Within r2SCAN, Bi6S4Sr (space group R-3m) is found to have a total magnetic moment per atom of 0.00 μB per atom.
TiGeO3 (space group R3m) was studied in TASK, where its calculated energy difference ΔEg between the smallest direct and fundamental band gaps in TASK equals 0.20 eV.
Within HSE06, half-Heusler NiSnTi (space group F-43m) is found to have a calculated bandgap of 0.61 eV.
Within r2SCAN, Co2Mn (space group P-3m1) is found to have a mass per unit volume of 8.03 g/cc and a Fermi-level density of states of 0.60 per eV per atom.
Within r2SCAN+rVV10, the (101) face of (C2H6)(CH4)(HCl)2(PCl2F) (space group P1) is found to have a surface energy of 0.09 J m-2.
Bi2NaO6Sb (space group Pa-3) (gap: HSE06, wavelength: 193, period: 100, width: 30, height: 150) was studied in r2SCAN+U with the gap of HSE06, with independent particles, where its n_film(193 nm) equals 2.64 and its 193 nm k value of the film equals 0.90.
Within r2SCAN+rVV10, BrNaO3 (space group P213) is found to have a formation energy from the elements of -0.66 eV per atom. Experiment gives it a formation enthalpy of -334.1 kJ/mol (298.15 K, National Bureau of Standards evaluation of thermochemical measurements).
Within r2SCAN+rVV10, Zn3Ge2Te5 (space group R3m) is found to have a calculated bandgap of 0.94 eV.